Calculated properties

UZrN2 (space group R-3m); r2SCAN; modulus of rigidity (G) 130 GPa; elastic modulus 328 GPa
Fe4GeAs3 (space group Pm); r2SCAN; modulus of rigidity (G) 73 GPa; elastic modulus 169 GPa
Ca3La3Ge4 (space group Amm2); r2SCAN; modulus of rigidity (G) 41 GPa; elastic modulus 98 GPa
LaSnH (space group Cmcm); r2SCAN; modulus of rigidity (G) 40 GPa; elastic modulus 100 GPa
Ba2CuF6 (space group Cmce); r²SCAN+U+rVV10; modulus of rigidity (G) 27 GPa; elastic modulus 71 GPa
Ba8Sr7TcO2(O2)15 (space group P1); r2SCAN; modulus of rigidity (G) 26 GPa; elastic modulus 69 GPa
HoU2Ni9 (space group R-3m); r2SCAN; modulus of rigidity (G) 66 GPa; elastic modulus 174 GPa
HfSiO4 (space group I41/amd); r2SCAN; modulus of rigidity (G) 114 GPa; elastic modulus 296 GPa [measured: Young's modulus 297 GPa (powder, nanoindentation)]
ZrFeSi (space group Pnma); r²SCAN+rVV10; modulus of rigidity (G) 99 GPa; elastic modulus 246 GPa
Zr7Pd3 (space group P63mc); r2SCAN; modulus of rigidity (G) 26 GPa; elastic modulus 71 GPa
Sr2Ta2O7 (space group Cmcm); r2SCAN; modulus of rigidity (G) 77 GPa; elastic modulus 195 GPa
CaCrF5 (space group C2/c); r²SCAN+U; modulus of rigidity (G) 36 GPa; elastic modulus 93 GPa